DFT results

HSE06 hybrid DFT gives wurtzite MgO (space group P63mc) (+1.5% biaxial strain in the (11-20) plane) a computed energy gap of 5.06 eV. As measured, unstrained MgO (Fm-3m) has a band gap of 7.8 eV.

DFT (PBE) gives Ni2CuSn (space group No. 40) (under biaxial strain of -0.5% in the (001) plane) a computed energy gap of 0.00 eV.

DFT (PBEsol) gives Sr2NBr (space group No. 166) a wavenumber of the lowest-lying optical phonon at the Brillouin zone centre (negative if imaginary) of 80.00 cm-1, a ⟨ε∞⟩ of 5.144 and a polarization-averaged long-wavelength refractive index of 2.268.

DFT (PBEsol) gives GeSiO2S2 (space group No. 5) ([010], [100] shear strain component = +2.25%) an average nearest-neighbor distance ⟨dNN⟩ of 1.856 Å, a shortest Ge–neighbor distance in the first coordination shell of 1.749 Å and a longest Ge bond length in the first coordination shell of 2.234 Å.

BLYP+D3 predicts that MgS (space group No. 186) has a computed energy gap of 3.68 eV.

PET-MAD-S 1.6 (machine-learned potential) predicts that In2Ga2N3Sb (space group No. 6) (remark: without LO-TO splitting) has a maximum zone-center phonon frequency (no LO-TO splitting) of 661 cm-1.

PET-OMat-S+D3(BJ) (machine-learned potential) gives MgCd2ZnSe4 (space group No. 156) a formation energy of -0.73 eV atom⁻¹.

DFT (PBEsol) gives InAl2N3 (space group No. 36) (under uniaxial strain of +1.5% in the [001] direction) an electron effective mass m* of 0.22 m0.

DFT (PBEsol) predicts that TaVN2 (space group P4/mmm) has a formation energy of -1.14 eV atom⁻¹.

DFT (PBEsol) gives CsTe2Se6 (space group R-3m) a V/N of 34.3 A^3/atom.

DFT (PBE) gives InGa5P6 (space group No. 8) a hole effective mass (harmonic mean over directions) of 0.194 m0, a polycrystalline shear modulus in the Voigt-Reuss-Hill approximation of 46.33 GPa, a Young's modulus (Voigt–Reuss–Hill average) of 114.7 GPa, a Hill-averaged Poisson ratio of 0.238 and a Vickers hardness HV from an empirical formula of 6.996 GPa.

PBEsol+D3 gives trigonal Te (space group P3121) a compression modulus of 39 GPa. Measurements on it find a bulk modulus of 19 GPa.

DFT (PBE) predicts that Mn6Co7Al16 (space group No. 225) has a formation energy of -0.33 eV atom⁻¹.

r2SCAN meta-GGA predicts that HfTi6N7 (space group No. 139) (under biaxial strain of +1% in the (001) plane) has an a of 3.065 Å, a c-axis length of 29.90 Å, a density of 6.665 g cm⁻³, an average nearest-neighbor distance ⟨dNN⟩ of 2.100 Å, a shortest Hf–neighbor distance in the first coordination shell of 2.167 Å and a longest Hf bond length in the first coordination shell of 2.201 Å.

HSE06 hybrid DFT predicts that TiSiC2 (space group P63mc) has a computed energy gap of 2.00 eV.

revPBE gives Ag2CuBi (space group No. 225) (pressurized to 8 GPa) a DOS near EF (about ±0.2 eV) of 0.337 states/eV per atom and an avg. Fermi velocity vF of 7.714 10⁵ m/s.

GW (G₀W₀@PBE) predicts that GaAlPSb (space group R3m) (+1.5% biaxial strain in the (10-10) plane) has a computed direct band gap of 0.941 eV.

PBE+SOC predicts that La2S2Se (space group No. 164) has an electron effective mass m* of 0.86 m0.

MACE-MPA-0 (machine-learned potential) predicts that TaSbS5 (space group No. 107) has a V/N of 35.5 A^3/atom.

DFT (PBE) gives MoAs (space group No. 109) (under biaxial strain of +0.5% in the (001) plane) a DOS near EF (about ±0.2 eV) of 0.697 states/eV per atom and an avg. Fermi velocity vF of 3.472 10⁵ m/s.

PET-OMAD-S (machine-learned potential) gives MgCdZn2O4 (space group No. 156) (under uniaxial strain of +2% in the [11-20] direction) a V/N of 12.9 A^3/atom.

GLLB-SC predicts that ordered Hf0.5Zr0.5Se2 (space group No. 115) has a computed direct band gap of 1.121 eV.

RPBE gives CsCl-type CdAg a computed energy gap of 0.00 eV. Experimentally, it has a band gap of 0 eV (metallic, no gap).

DFT (PBEsol) predicts that BiRuFe2O6 (space group No. 146) (+3% (0001) biaxial strain, out-of-plane dimension fixed) has an average nearest-neighbor distance ⟨dNN⟩ of 2.006 Å and a longest Fe bond length in the first coordination shell of 2.201 Å.